Computed values

Within r2SCAN, LaPdSn (space group P-62m) (+1.5% uniaxial strain along [11-20]) is found to have a lowest optical phonon frequency at Γ (imaginary shown as negative) of 72.25 1/cm.
Within r2SCAN, ordered Ca<sub>3</sub>Si<sub>0.5</sub>Ge<sub>0.5</sub>O (space group Fm-3m, cubic) (remark: doubtful: the gap is so narrow that the bands may be inverted) is found to have a hole conductivity effective mass (directional harmonic mean) of 0.060 m0.
Within r2SCAN, IrMo<sub>7</sub> (space group I4/mmm, tetragonal) is found to have a ΔE<sub>f</sub> of 0.1 eV per atom.
AlAgSeTe (space group Cc, monoclinic) was studied in LAK, where its atomic volume equals 29 Å3/atom.
Within r2SCAN+SOC, MoHfN<sub>2</sub> (space group Pmmn, orthorhombic) (remark: doubtful: it includes the strain energy of another functional's geometry) is found to have a ΔE<sub>f</sub> of -1.1 eV per atom.
As measured, CuSrSeF (P4/nmm) has a = 4.063, c = 8.842 Å (diffraction). Within HSE06, CuSrSeF (space group P4/nmm, tetragonal) is found to have a lattice parameter a of 4.070 Å, a c-axis lattice parameter of 8.896 Å, a crystal density of 5.616 g/cc, an average nearest-neighbor distance of 2.506 Å, a minimum first-shell coordination distance d<sub>min</sub> of F of 2.481 Å and a largest F–ligand distance in the first coordination shell of 2.481 Å.
MoS<sub>3</sub> (space group Imma, orthorhombic) (ε<sub>biax</sub> = -1% in the (001) plane) was studied in CHGNet 0.3.0 (machine-learned potential), where its strain energy per atom equals 1.361 meV atom⁻¹ and its half-trace of the in-plane stress tensor (compression negative) equals -1.098 GPa.
W<sub>2</sub>NbS<sub>4</sub>Te<sub>2</sub> (space group Cm, monoclinic) (at 4.5 GPa) was studied in r2SCAN+rVV10, where its atomic volume equals 19 Å3/atom.
Al<sub>2</sub>InP<sub>3</sub> (space group Imm2, orthorhombic) (ε<sub>biax</sub> = -1.2% in the (001) plane) was studied in GFN1-xTB (tight binding), where its atomic volume equals 23 Å3/atom.
Within PET-OMAD-S (machine-learned potential), NbNa<sub>3</sub>S<sub>2</sub>Se<sub>2</sub> (space group Fmm2, orthorhombic) is found to have a ΔE<sub>f</sub> of -1.0 eV per atom.
AlZn<sub>2</sub>Pt (space group Pmmn, orthorhombic) was studied in r2SCAN, where its crystal density equals 10.31 g/cc, its average nearest-neighbor distance equals 2.621 Å, its lattice parameter a equals 4.437 Å, its lattice constant b equals 5.349 Å, its c-axis lattice parameter equals 4.791 Å and its average nearest-neighbor distance at the 10-coordinate Pt site equals 2.700 Å.
AuRu (space group P4/nmm, tetragonal) (in the NiAu lattice) was studied in r2SCAN, where its electronic density of states near the Fermi level (within about 0.2 eV) equals 0.885 states/eV per atom and its mean magnitude of the group velocity on the Fermi surface equals 3.845 10⁵ m/s.
PtRhCuAl3 (space group Pmm2) (on the lattice of PtAgCuAl3) was studied in HSE06, where its theoretical energy gap equals 0.0 eV.
Within optB88-vdW, InAlZn2 (space group P4/mmm) is found to have a ΔE<sub>f</sub> of 0.1 eV per atom.
AgYTe<sub>2</sub> (space group P2<sub>1</sub>2<sub>1</sub>2<sub>1</sub>, orthorhombic) was studied in vdW-DF2, where its hole conductivity effective mass (directional harmonic mean) equals 0.485 m0.
YCoF6 (space group R-3) (on the lattice of InCoF6) was studied in r2SCAN (remark: doubtful: the run may have ended in a false, metastable or unconverged electronic or spin state), where its lowest optical phonon frequency at Γ (imaginary shown as negative) equals -761.1 1/cm.